Calculated properties

Gd1 Mn6 Sn6 (space group #191) by PBE+U => net magnetic moment μ 0.4 μB/atom; vs experiment: saturation moment per atom 0.4692 μB (magnetization)
Al1 Cr4 Cu1 S8 (space group #216), at a pressure of 12 GPa by TASK => net magnetic moment μ 0.9 μB/atom
Fe5 Mn3 (space group #35), at a pressure of 9 GPa by DFT (PBEsol) => net magnetic moment μ 1.5 μB/atom
CaNi2O4 (space group I41/a), +3.6% biaxial strain in the (001) plane by DFT (PBEsol) => net magnetic moment μ 0.3 μB/atom